Computed values

crystal  symmetry  system  experimental value  theory  remark  result
Cd<sub>2</sub>HgS<sub>3</sub>  P3m1  (0001) biaxial strain, ε = +1%  -  PET-OMAD-S (machine-learned potential)  without LO-TO splitting  maximum zone-center phonon frequency (no LO-TO splitting) 285 cm^-1
Al3P2As  P3m1  +1.5% uniaxial strain along [0001]  -  DFT-LDA  without LO-TO splitting  maximum zone-center phonon frequency (no LO-TO splitting) 434 cm^-1
lithia  Fm-3m  (001) biaxial strain, ε = +2.4%  unstrained Li2O (Fm-3m): electronic permittivity 2.68 (infrared reflectivity), refractive index 1.644 (at 589.3 nm, 293 K)  DFT (PBE)  -  lowest optical-branch frequency at the BZ center (negative for an imaginary mode) 396.4 cm^-1; direction-averaged optical dielectric constant 2.939; long-wavelength index of refraction (isotropic average) 1.714; refractive index difference n<sub>e</sub> − n<sub>o</sub> 0.006
ScBiFe<sub>2</sub>O<sub>6</sub>  R3  -  -  MACE-MPA-0 (machine-learned potential)  -  elastic constant C<sub>44</sub> 51.07 GPa
PbAl2HfO6  P4/mmm  -  -  HSE06@PBE  -  calculated min. direct gap 4.092 eV
Pd<sub>2</sub>CuIn  P-6m2  pressurized to 4 GPa  -  DFT (PBEsol)  -  calculated energy band gap 0.00 eV
titania  P4<sub>2</sub>/nmc  -  TiO2 (anatase, I41/amd): smallest direct gap 3.5 eV  DFT (PBEsol)  -  calculated min. direct gap 2.460 eV
PdPtSi<sub>2</sub>  P2<sub>1</sub>/m  -  -  DFT (PBE)  -  ΔE<sub>f</sub> -0.61 eV atom⁻¹
Zn<sub>2</sub>GeSiN<sub>4</sub>  Pc  -2.4% [001] uniaxial strain  -  DFT (PBEsol)  -  length of lattice vector a 5.125 angstrom; length of lattice vector b 6.389 angstrom; cell length c 5.210 angstrom; volumetric mass density 5.598 g/cm^3; average nearest-neighbor distance 1.839 angstrom; minimum distance from Si to its nearest neighbors 1.750 angstrom
Bi<sub>2</sub>OSe<sub>2</sub>  P4/nmm  -  -  PBE+D3(BJ)  -  length of lattice vector a 4.043 angstrom; cell length c 14.58 angstrom; volumetric mass density 8.250 g/cm^3; average nearest-neighbor distance 2.592 angstrom
Janus SnSSe  P3m1  -  -  PBE+D3(BJ)  -  reciprocal of the direction-averaged inverse hole effective mass 0.707 m₀
body-centered cubic strontium  -  -  -  TPSS  -  density of states within about 0.2 eV of the Fermi energy 1.332 states/eV per atom; ρ × λ (directional average) 31.23 10⁻¹⁶ Ω m²
RuNi<sub>3</sub>CuAl<sub>5</sub>  P4mm  -  -  SevenNet-0 (machine-learned potential)  -  lowest optical-branch frequency at the BZ center (negative for an imaginary mode) 54.46 cm^-1
zirconium sulfocarbide MAX phase  -  -  -  DFT (PBEsol)  -  density of states within about 0.2 eV of the Fermi energy 0.197 states/eV per atom
NiAg  R-3m  -  -  EAM (force field)  -  cell volume per atom 14.6 A^3/atom
InGa<sub>6</sub>AlN<sub>8</sub>  P-42m  (001) biaxial strain, ε = +1.2%  -  DFT (PBE)  -  strain component in the direction normal to (001) -1.331 %
hexagonal iron monogermanide  -  -  FeGe (B20, P213): saturation moment per atom 0.5 μB (bulk, field-saturated helimagnet)  DFT (PBE)  -  magnetic moment 0.66 μ_B/atom
SrAgAs  P6<sub>3</sub>/mmc  +2.4% [1-100] uniaxial strain, lateral dimensions fixed  -  MACE-MPA-0 (machine-learned potential)  -  lowest optical-branch frequency at the BZ center (negative for an imaginary mode) 56.07 cm^-1
Mg3Cd5  P3m1  +3% uniaxial strain along [1-100]  -  DFT (PBE)  -  calculated energy band gap 0.00 eV
Y<sub>2</sub>SSe<sub>2</sub>  P-6m2  -  -  DFT (PBEsol)  -  lowest optical-branch frequency at the BZ center (negative for an imaginary mode) -67.27 cm^-1; direction-averaged optical dielectric constant 6.448
PbCd<sub>5</sub>S<sub>2</sub>Se<sub>4</sub>  Cm  -1.5% [010] uniaxial strain  -  GLLB-SC  doubtful  reciprocal of the direction-averaged inverse hole effective mass 0.976 m₀
B2 ZrIr  -  -  -  BLYP  doubtful: the cell is unstable against strain in DFT  compression modulus 179 GPa
TaPt<sub>3</sub>  Pmmn  (001) biaxial strain, ε = -3%  unstrained TaPt3 (Pmmn): volume 15.39 Å³/atom (diffraction)  EAM (force field)  -  cell volume per atom 16.0 A^3/atom
CaCdZn<sub>2</sub>O<sub>4</sub>  Amm2  -  -  DFT (r2SCAN)  -  calculated energy band gap 1.23 eV